Calculated properties

ZrSiC2 [R3m], +1.6% [0001] uniaxial strain, lateral dimensions fixed by DFT (PBEsol) -> mean electron effective mass 0.49 m_e
PtPdAuIn [Pmm2], +1% biaxial strain in the (001) plane, other dimensions held by DFT (PBE) -> density of states within about 0.2 eV of the Fermi level 0.299 states/eV per atom, mean Fermi velocity 8.068 10⁵ m/s, energy relative to the unstrained cell 3.444 meV/atom, mean in-plane stress, positive in tension 3.094 GPa
Ni8SiGe3 [P-6m2], pressurized to 4 GPa by DFT (PBE) -> change in volume -2.108 %
Pd3Ru [Pm-3m] by DFT (PBEsol) -> shear modulus (Hill average) 98.18 GPa, Young's modulus (Hill average) 258.9 GPa, elastic constant C11 317.4 GPa, elastic constant C12 197.8 GPa, elastic constant C44 136.8 GPa, Poisson's ratio (Hill average) 0.318
KGeAsCl2 [P-6m2], pressurized to 4.5 GPa by DFT (PBE) -> calculated band gap 0.0 eV
ScBiAl2O6 [R3], -1.6% strain applied along the [0001] axis by MACE-MPA-0 (machine-learned potential) -> volume 11 Å³/atom
rock-salt LaS [Fm-3m] by DFT (PBE) -> volume 26 Å³/atom; vs experiment: volume = 25.08 Å³/atom (diffraction)
Cs2NaGaCl6 [P4/mmm] by DFT (PBEsol) -> mean electron effective mass 0.61 m_e
WTaC2 [R-3m] by DFT (PBE) -> volume 11 Å³/atom
Hf3ZrS8 [C2/m], +3% [001] uniaxial strain, lateral dimensions fixed by CHGNet 0.3.0+D3(BJ) (machine-learned potential) -> energy relative to the unstrained cell 4.288 meV/atom, uniaxial stress, positive in tension 2.197 GPa
CdHgSe2 [P3m1], (11-20) plane strained biaxially by -1.5% by DFT (PBEsol) -> volume 28 Å³/atom
Ta2MoIn [Fm-3m] by DFT (PBEsol) -> volume 18 Å³/atom